Compound & Symmetry & Case & Method & Remark & Result & experiment \\
\hline
HgCd$_3$O$_4$ & Pmmm, #47 & - & r2SCAN meta-GGA & - & formation energy -0.99 eV atom⁻¹ & - \\
V$_6$Ge$_2$P & P$\bar{6}$2m, #189 & - & DFT (PBEsol) & without LO-TO splitting & highest phonon wavenumber at q = 0 (without LO–TO splitting) 506 cm^-1 & - \\
TiMo$_3$CN$_3$ & P3m1, #156 & - & r2SCAN meta-GGA & - & volume per atom 10.0 Å^3/atom & - \\
TiNiGe & Pnma & +1% uniaxial strain along [010] & HSE06 hybrid DFT & doubtful: the k-points may have missed a band edge, or a crossing of bands & calculated smallest direct gap 0.372 eV & - \\
N & Immm, #71 & at 1.5 GPa & rev-vdW-DF2 & - & volume per atom 16.9 Å^3/atom & - \\
C & Fd$\bar{3}$m, #227 & -1% uniaxial strain along [110] & PBEsol+D3 & - & calculated smallest direct gap 5.451 eV & unstrained C (diamond, Fd-3m): smallest direct gap = 7.12 eV (single crystal, 133 K, reflectance) \\
KScSe$_2$ & P$\bar{3}$m1, #164 & - & r2SCAN meta-GGA & - & volume per atom 26.5 Å^3/atom & - \\
AgPO3 & C2/m & - & DFT-LDA & doubtful & harmonic mean of the directional hole effective masses 1.093 m_e & - \\
VCo$_3$Al$_2$ & P4/mmm, #123 & -1.2% uniaxial strain along [001] & PET-OMat-S (machine-learned potential) & - & volume per atom 11.8 Å^3/atom & - \\
HfRhP & F$\bar{4}$3m, #216 & - & HSE06 hybrid DFT & - & calculated electronic band gap 1.55 eV & - \\
Sc$_2$InGaN$_4$ & P3m1, #156 & -0.8% uniaxial strain along [0001] & optB88-vdW & - & strain energy per atom 0.305 meV per atom; uniaxial stress (tension positive) -0.750 GPa & - \\
RuAl$_2$ & I4/mmm, #139 & +0.75% uniaxial strain along [001] & DFT (PBEsol) & without LO-TO splitting & highest phonon wavenumber at q = 0 (without LO–TO splitting) 445 cm^-1 & - \\
TiPt$_2$Ga & P6$_3$/mmc, #194 & - & HSEsol & - & calculated electronic band gap 0.00 eV & - \\
HP1-SiS$_2$ & - & at 4 GPa & GLLB-SC & - & calculated electronic band gap 4.46 eV & - \\
Li$_3$RhO$_4$ & Cmmm, #65 & +1% biaxial strain in the (010) plane & PET-OMat-S (machine-learned potential) & - & volume per atom 9.1 Å^3/atom & - \\
NbAuAg & Cmme & - & SevenNet-0 (machine-learned potential) & doubtful: it relaxed to a cell whose proportions differ from the given one's by over 8% & C11 99.58 GPa; C12 108.2 GPa; C13 106.7 GPa; C33 120.2 GPa; C44 24.66 GPa & - \\
HfSSe & P3m1, #156 & +2% biaxial strain in the (0001) plane, other dimensions held & optB88-vdW & - & calculated electronic band gap 0.64 eV & - \\
Cu$_2$InAlS$_4$ & I$\bar{4}$2m, #121 & -3% uniaxial strain along [001] & HISS & - & calculated smallest direct gap 2.391 eV; strain energy per atom 3.151 meV per atom; uniaxial stress (tension positive) -1.659 GPa & - \\
SrZn$_2$P & I$\bar{4}$m2, #119 & - & PET-OMat-S (machine-learned potential) & - & Voigt–Reuss–Hill shear modulus 14.96 GPa; modulus of elasticity (Hill average) 40.79 GPa; C11 76.90 GPa; C12 46.12 GPa; C13 27.31 GPa; C33 92.66 GPa & - \\
calcium ferrite-type SrIn$_2$O$_4$ & - & +1.6% biaxial strain in the (001) plane & r2SCAN+D3(BJ) & - & ε$_∞$ (isotropic average) 4.226; direction-averaged n(0) 2.056 & - \\
Sc$_6$Ga$_2$O & Fm$\bar{3}$m, #225 & - & PET-OMAD-S (machine-learned potential) & - & volume per atom 18.0 Å^3/atom & - \\
PdIn & Pm-3m & +0.75% uniaxial strain along [111] & LDA+SOC & - & N(E) within ~0.2 eV of E$_F$ 0.341 states/eV per atom; avg. Fermi velocity v$_F$ 10.11 10⁵ m/s; strain energy per atom 0.367 meV per atom; uniaxial stress (tension positive) 1.074 GPa & - \\
ZrRuAl$_2$ & F$\bar{4}$3m, #216 & - & GLLB-SC & - & harmonic mean of the directional hole effective masses 0.485 m_e & - \\
SrZn$_2$Ge$_2$ & C2/m, #12 & - & WC & - & calculated electronic band gap 0.00 eV & SrZn2Ge2 (I4/mmm): band gap = 0 eV (metallic, no gap) \\
Mg$_2$Hg$_2$Se$_3$S & Pm, #6 & - & DFT (PBEsol) & doubtful & ε$_∞$ (isotropic average) 7.645; direction-averaged n(0) 2.765 & - \\
HfIr$_2$Cu & I4/mmm, #139 & on the lattice of TaIr2Cu & revTPSS & - & N(E) within ~0.2 eV of E$_F$ 0.704 states/eV per atom; avg. Fermi velocity v$_F$ 3.991 10⁵ m/s & - \\
BaCdSn2Te4 & P2/m & - & mBEEF & - & volume per atom 34.4 Å^3/atom & - \\
LaY$_3$Te$_4$F$_4$ & P2/m, #10 & - & DFT-LDA & doubtful: it includes the strain energy of another functional's geometry & formation energy -2.62 eV atom⁻¹ & - \\
β-TaNO & - & - & DFT (PBEsol) & - & total (electronic + ionic) dielectric constant 26.2 & - \\
RuNiP & F$\bar{4}$3m, #216 & - & r2SCAN meta-GGA & - & a 5.346 Å; ρ 8.291 g/cm3; average nearest-neighbour interatomic distance 2.315 Å; average distance from Ni to its 4 nearest neighbors 2.315 Å & - \\
ZnCdTe$_2$ & P$\bar{4}$m2, #115 & - & Hartree-Fock & - & calculated electronic band gap 7.77 eV & - \\
Ba3LaN4 & I4/mmm & - & DFT (PBEsol) & - & volume per atom 20.7 Å^3/atom & - \\